Simulation summary

* Mg4TiSnO8 (P-1), biaxially strained by -1% in the (001) plane: rigid-ion Morse (force field) strain energy per atom 1.855 meV/atom, mean in-plane stress σ_∥ (positive = tensile) -2.391 GPa
* PbSO3 (lead sulfite) (P2_1/m), shear strain of +2.4% between the [010] and [100] directions: LAK calculated minimum direct energy gap 3.841 eV
* Sr2S3 (P-1): DFT (PBEsol) (remark: doubtful) direction-averaged hole mass m_h (harmonic mean) 1.050 m_0
* La2Sn2O7 (lanthanum stannate) (Fd-3m): r2SCAN meta-GGA direction-averaged hole mass m_h (harmonic mean) 1.035 m_0
* C2H2N4O12 (P2_1/c): r2SCAN+D3(BJ) (remark: doubtful) direction-averaged hole mass m_h (harmonic mean) 4.001 m_0
* MnPd2In (Fm-3m): HSE06 hybrid DFT calculated E_gap 0.00 eV
* PbGeSi3 (Imm2): r2SCAN meta-GGA heat of formation 0.22 eV/atom
* Ti4AuC2As (P-6m2), +1.5% uniaxial strain parallel to [11-20]: PET-OMat-S (machine-learned potential) strain energy per atom 1.476 meV/atom, uniaxial stress (tension positive) 2.391 GPa
* Y5Ti3N8 (R-3m), C2/m ordering, 50% unlike pairs: r2SCAN+SOC N(E) within ~0.4 eV of E_F 0.278 states/eV per atom, energy relative to the R-3m ordering 0.000 meV/atom
* La2IrO5 (I4/m), 10 GPa: r2SCAN meta-GGA N(E) within ~0.4 eV of E_F 0.549 states/eV per atom
* Cd2AuZn3 (R-3m): r2SCAN meta-GGA a 5.317 Å, lattice parameter c 12.59 Å, density 9.987 g/cm^3, mean nearest-neighbor separation 2.749 Å, shortest center-to-vertex distance in the Cd coordination polyhedron 3.046 Å, maximum first-shell Cd–neighbour separation r_max 3.249 Å
* AgNa2Cl3 (P-3m1), at the lattice parameters of KNa2Cl3: HSE06 hybrid DFT calculated E_gap 4.17 eV
* Co5CuAg6 (Cmmm): HISS calculated E_gap 0.00 eV
* LaFeO3 (lanthanum ferrite) (Imma): r2SCAN meta-GGA (remark: doubtful) largest on-site spin moment 3.912 Bohr magnetons [experimental value: LaFeO3 (Pnma): ordered moment = 4.4 μB (for Fe, 110 K, neutron powder diffraction)]
* Cs2WBr6 (Fm-3m): DFT (PBEsol) volume 32.6 A^3/atom [experimental value: volume = 34.34 Å³/atom (diffraction)]
* 3R-cuprous aluminate, +1% uniaxial strain parallel to [0001]: r2SCAN meta-GGA volume 10.0 A^3/atom [experimental value: unstrained CuAlO2 (R-3m): volume = 10.04 Å³/atom (diffraction)]
* KMgIrCl6 (P312): r2SCAN meta-GGA direction-averaged hole mass m_h (harmonic mean) 3.308 m_0, optical transition energy (median) 9.694 eV
* PbHg2Zn2Se5 (R3m): DFT (PBEsol) heat of formation -0.36 eV/atom
* Cu3AsSe4 (Amm2): PBEsol+D3(BJ) (remark: doubtful: it includes the strain energy of another functional's geometry) energy relative to the I-42m ordering 46.82 meV/atom
* ScGaO3 (R-3), at the lattice parameters of ScAlO3: DFT (PBEsol) ε_s 17.2
* HfTa3C4 (C2/m): DFT (PBEsol) heat of formation -0.79 eV/atom
* CoAu6 (R-3m): EAM (force field) volume 16.2 A^3/atom
* TiSb (titanium monoantimonide) (P2_13): TM volume 19.1 A^3/atom [experimental value: TiSb (P63/mmc): volume = 22.91 Å³/atom (diffraction)]
* CsPbBr3 (cesium lead bromide) (I4/mcm): SevenNet-0 (machine-learned potential) volume 42.0 A^3/atom [experimental value: CsPbBr3 (Pnma): volume = 39.83 Å³/atom (diffraction)]
* Al4NbGa3 (I4/mmm): PET-OMat-S (machine-learned potential) frequency of the lowest Γ-point optical mode (negative values denote imaginary frequencies) -95.43 1/cm
* Ni2Cu2In5Bi (P3m1): HSE12s+SOC N(E) within ~0.2 eV of E_F 0.269 states/eV per atom
* SiAs (Pnnm), at 8 GPa: DFT (PBEsol) volume 18.1 A^3/atom
* W2MoSe4Te2 (P3m1), -0.75% biaxial strain in the (0001) plane: PBEsol+DMFT calculated E_gap 0.58 eV
* Cs2CoSeSF (Cm): DFT-LDA (remark: doubtful) direction-averaged hole mass m_h (harmonic mean) 2.539 m_0
* YPt2Ge2 (I4/mmm): r2SCAN meta-GGA heat of formation -0.87 eV/atom
* ordered CdPb2I5.5Br0.5 (Pm): DD-r2SCANH+SOC calculated E_gap 2.63 eV
* ordered BaSe0.8Te0.2 (I4/m): PET-OMat-S (machine-learned potential) incompressibility 33 GPa